DFT results

formula; space group; case; method; remark; result; lab value
Mg3Cu2In; #123; (001) in-plane biaxial strain of -0.75%; HSE06; doubtful: this method may have relaxed the cell to another structure than the given one; "total energy per atom referenced to zero strain 0.551 meV atom⁻¹; mean in-plane stress σ∥ (positive = tensile) -0.673 GPa"; -
BaNi; P63/mmc; on the lattice of BaPt; r2SCAN; -; "⟨dNN⟩ 2.985 Å; mean distance between the nickel site and the 2 closest atoms 2.743 Å"; -
wurtzite AlSb; #186; -; TM; -; mean atomic volume 29.0 A^3/atom; AlSb (F-43m): volume 28.86 Å³/atom (diffraction)
2H-WS2; -; -; DD-RSH-CAM; -; theoretical band-gap energy 1.56 eV; band gap 1.35 eV (2H, single crystal, 300 K, indirect, optical absorption)
Zr4WCr; #123; -; PBEsol; -; "transverse sound velocity vt of the polycrystalline aggregate 1.771 km s⁻¹; elastic-constant Debye temperature TD 223.8 K"; -
Nb5Ag; #123; -; PET-OMat-S (machine-learned potential); -; "elastic modulus C44 21.75 GPa; Hill-averaged Poisson ratio 0.412; polycrystalline longitudinal elastic wave velocity vl 4.677 km s⁻¹; transverse sound velocity vt of the polycrystalline aggregate 1.811 km s⁻¹; elastic-constant Debye temperature TD 231.8 K"; -
KRhTe2; #164; -; TASK; -; electron effective mass 0.35 m_0; -
Ruddlesden-Popper Ba2PbO4; -; -; r2SCAN; without LO-TO splitting; highest phonon wavenumber at q = 0 (without LO–TO splitting) 557 cm^-1; -
TaV3Si2C2; #156; -; r2SCAN; -; "crystallographic density Dx 7.249 g/cc; ⟨dNN⟩ 2.181 Å; lattice parameter a 3.025 Å; cell length c 11.96 Å; mean distance between the silicon site and the 12 closest atoms 2.789 Å"; -
Rb2LiIrBr6; P-3m1; -2.4% biaxial strain in the (11-20) plane; PET-OMat-S (machine-learned potential); -; mean atomic volume 31.4 A^3/atom; -
SrLaO4; #8; -; PBEsol; -; formation enthalpy -2.37 eV/atom; -
Ag2GaTlO4; #164; -; r2SCAN; -; formation enthalpy -0.93 eV/atom; -
ZnGa2SnN4; #82; -; AM05; -; theoretical band-gap energy 0.74 eV; -
Ag4CuAl5; #187; -; MS-PBEl; -; theoretical band-gap energy 0.00 eV; -
W4Se3STe4; #6; -; optB88-vdW; -; formation enthalpy -0.26 eV/atom; -
TiAlGe; P-62m; -; PET-OMat-S (machine-learned potential); -; mean atomic volume 16.1 A^3/atom; -